DFT results

- In₄BNP₄ (Cm): HSE D_calc 5.009 g/cc, average nearest-neighbour interatomic distance 2.182 Å, a 12.36 Å, cell length b 3.865 Å, lattice constant c 9.538 Å, conventional-cell β 117.8 °
- CuPd₅ (P4/mmm): r2SCAN+SOC DOS within ~0.2 eV of EF 1.619 states/eV per atom
- MoWSi₂ (P4mm): r²SCAN E_form -0.30 eV/atom
- Sr2ZrPdO6 (Fm-3m): DFT-LDA (remark: doubtful) hole effective mass (harmonic mean over directions) 1.905 mₑ
- yuanjiangite (SnAu): r²SCAN lowest q = 0 optical phonon frequency ν_opt (minus sign if imaginary) 48.78 cm⁻¹
- hcp aluminium (P6₃/mmc): r²SCAN DOS within ~0.2 eV of EF 0.385 states/eV per atom, average Fermi velocity 15.34 10⁵ m/s, free-carrier plasma energy averaged over all directions 12.73 eV, ħω_p,ab 12.47 eV, intraband plasma energy for polarisation parallel to the c axis 13.22 eV, ⟨ρλ⟩ (orientational average) 4.938 10⁻¹⁶ Ω m²; vs expt.: Al (Fm-3m): plasma energy = 12.3 eV (Drude fit to optical data), plasma energy = 14.8 eV, plasma energy = 15.3 eV (Drude fit to optical data), product of resistivity and mean free path = 7.6 10⁻¹⁶ Ω m² (single crystal, by Fuchs' model, residual resistivity against thickness)
- Ga₄Ti₂Lu (I4/mmm), uniaxial strain ∥ [001]: +1.2%: GGA-PBEsol lowest q = 0 optical phonon frequency ν_opt (minus sign if imaginary) 76.65 cm⁻¹
- A15 PdV₃: r²SCAN V/N 13.7 Å^3/atom; vs expt.: volume = 13.96 Å³/atom (diffraction)
- Zr₂Li₃NaSe₆ (C2): r²SCAN electron band mass 0.59 mₑ
- Zr2Ta3Nb3O12 (P1): GGA-PBEsol hole effective mass (harmonic mean over directions) 2.372 mₑ, shear modulus (VRH average) 63.76 GPa, isotropic Young's modulus in the Voigt–Reuss–Hill (VRH) scheme 166.8 GPa, highest Γ-point phonon frequency of the simulation cell 763.9 cm⁻¹, energy of mixing ΔE_mix (reference states: ZrNb₃O₆ and ZrTa₃O₆, both in space group R3̄) -3.424 meV atom⁻¹, νH 0.308
- scheelite calcium wolframate, uniaxial strain ∥ [001]: +3%: HSE V/N 13.4 Å^3/atom; vs expt.: unstrained CaWO4 (I41/a): volume = 13.03 Å³/atom (diffraction)
- monoclinic zinc tungsten oxide, uniaxial strain ∥ [010]: -1%: DD-RSH-CAM calculated smallest direct gap 5.782 eV
- Pt₄Ge (Cmmm): r2SCAN+SOC V/N 16.1 Å^3/atom
- Nb₂VN₃ (Cm): GGA-PBEsol V/N 10.0 Å^3/atom
- CaAuAlSi2 (I-4m2): GGA-PBEsol E_form -0.44 eV/atom
- Hf₂N₂S (P3̄m1): TPSS calculated smallest direct gap 2.033 eV
- AlCuRh₂ (Fm3̄m): GGA-PBEsol (remark: without LO-TO splitting) maximum zone-center phonon frequency (no LO-TO splitting) 308 cm⁻¹
- LuLaCsF₇ (Amm2): SevenNet-0 (machine-learned potential) E_form -3.87 eV/atom
- Zn₃HgS₂Se₂ (Pm): HISS calculated band gap Eg 2.32 eV
- Na3Ag3As2 (R-3m): BLYP hole effective mass (harmonic mean over directions) 0.391 mₑ
- CdMgO₂ (Pmmn): GGA-PBEsol V/N 11.2 Å^3/atom
- Hf₂SiGeO₈ (I4̄m2): GGA-PBEsol lowest q = 0 optical phonon frequency ν_opt (minus sign if imaginary) 119.2 cm⁻¹
- stannite Cu2MnSnS4 (I-42m), +1.5% biaxial strain in the (110) plane: GGA-PBEsol DOS within ~0.2 eV of EF 0.156 states/eV per atom, electron spin polarization in an energy window around EF 26.54 %, highest spin magnetic moment among all atomic sites 3.963 μB, strain energy Es 3.329 meV atom⁻¹, mean in-plane normal stress in the tension-positive convention 1.809 GPa; vs expt.: unstrained Cu2MnSnS4 (I-42m): ordered moment = 4.28 μB (single crystal, for Mn, 2 K, single-crystal neutron diffraction)
- Ga₅In₂P₃As₄ (R3m): r²SCAN E_form -0.42 eV/atom